First-principles data

Within HSE06, ZnCdGe₂As₄ (I4̄) (+0.8% uniaxial strain along [001]) is found to have a computed min. direct gap of 0.723 eV, a strain energy per atom of 0.313 meV/atom and a longitudinal stress in uniaxial tension (+) or compression (−) of 0.519 GPa.

SiGe₄C₃ (I4̄2m) (+1.5% biaxial strain in the (100) plane) was studied in PBEsol, where its strain energy per atom equals 5.114 meV/atom and its direction-averaged in-plane stress σip (positive for tension) equals 3.906 GPa.

Within HSE06, ZnCd₆S₂Se₅ (R3m) is found to have a computed min. direct gap of 1.614 eV.

Within HSE06+D3(BJ), Sn₃TaS₂Se₆ (P3m1) (at 1.5 GPa) is found to have a computed bandgap energy of 0.0 eV.

InVO4 (Cmcm) (+3% biaxial strain in the (001) plane) was studied in HSE06, where its computed min. direct gap equals 4.742 eV, its strain energy per atom equals 14.53 meV/atom and its direction-averaged in-plane stress σip (positive for tension) equals 5.643 GPa.

low cristobalite (silicon(IV) oxide) was studied in HSE06@PBE, where its computed min. direct gap equals 7.408 eV. Experimentally, SiO2 (P42/mnm) has an optical gap of 8.75 eV (single crystal, 290 K, optical absorption threshold).

Al₂MgSe₄ (Ima2) (C2 order) was studied in BEEF-vdW, where its E_f equals -1.0 eV per atom.

MnIr3Al2 (P-3m1) (spins up-down-up-down) was studied in N12, where its largest atomic spin magnetic moment equals 3.387 Bohr magnetons and its energy difference ΔE with respect to the FM-initialised solution equals 72.97 meV per Mn atom.

Within PET-MAD-S 1.6 (machine-learned potential), TaSiC₂ (P3m1) (-1.6% biaxial strain in the (0001) plane) is found to have a volume of 12 Å^3/atom.

ZrOTe (P6₃mc) was studied in rev-vdW-DF2, where its density of electronic states g(E) within roughly 0.2 eV on either side of the Fermi level equals 0.299 states/eV per atom.

CTe₂ (carbon ditelluride) (R3̄c) was studied in r²SCAN+D3(BJ), where its mass density equals 4.269 g/cc, its mean distance to the closest neighbouring atom equals 1.904 Å, its lattice parameter a equals 13.09 Å, its c equals 16.81 Å and its average Te-site bond length (first coordination sphere) equals 1.904 Å.

Within GAM, GaIn₇Sb₅As₃ (P3m1) is found to have an E_f of 0.0 eV per atom.

ordered Mg₀.₆Hg₀.₄Se (I4̄m2) (+0.75% biaxial strain in the (001) plane) was studied in MS1, where its computed bandgap energy equals 0.9 eV.

BiAuSr (I4₁md) was studied in HISS+SOC, where its computed bandgap energy equals 0.0 eV.

Within PBEsol, Al3NbMo4 (P4/mmm) is found to have a density of electronic states g(E) within roughly 0.2 eV on either side of the Fermi level of 0.663 states/eV per atom.

Within SCAN, PbGaKS₄ (I4̄) is found to have an E_f of -0.7 eV per atom.

Within LDA, NbSi2C3 (P3m1) (at 6 GPa) is found to have a density of electronic states g(E) within roughly 0.4 eV on either side of the Fermi level of 0.236 states/eV per atom.

Within PET-OMat-S (machine-learned potential), ZrHf2SiC4 (R3m) is found to have an E_f of -0.4 eV per atom.

Within PBEsol, Sc₄Sb₂GeP (P3̄m1) is found to have an E_f of -1.0 eV per atom.

CaAl2SnO6 (P-3m1) was studied in r²SCAN+D3(BJ), where its elastic tensor component C13 equals 168.7 GPa, its elastic tensor component C33 equals 264.1 GPa, its elastic tensor component C44 equals 107.0 GPa and its polycrystalline Poisson's ratio ν (Hill average) equals 0.334.

Ta2MoSe4Te2 (P-6m2) was studied in r²SCAN+rVV10, where its E_f equals -0.7 eV per atom.

In2Sc3Ga2P7 (I4mm) was studied in vdW-DF-C09 (remark: doubtful: it includes the strain energy of another functional's geometry), where its E_f equals -0.6 eV per atom.

CuSbAs₂ (I4̄2d) was studied in SevenNet-0 (machine-learned potential), where its volume equals 25 Å^3/atom.

La2Cd2Ge (Cmcm) was studied in r2SCAN, where its mass density equals 6.724 g/cc, its mean distance to the closest neighbouring atom equals 2.958 Å, its lattice parameter a equals 4.300 Å, its b lattice parameter equals 28.54 Å, its c equals 4.630 Å and its average distance from the Cd site to its 3 nearest neighbors equals 2.748 Å.